Calculated properties

trechmannite AgAsS2; r2SCAN, without spin-orbit coupling, over all directions; average electron effective mass 1.64 m_e
2H-niobium diselenide; rev-vdW-DF2; V/N 22.1 Å3/atom [measured: volume 21.44 Å³/atom (diffraction)]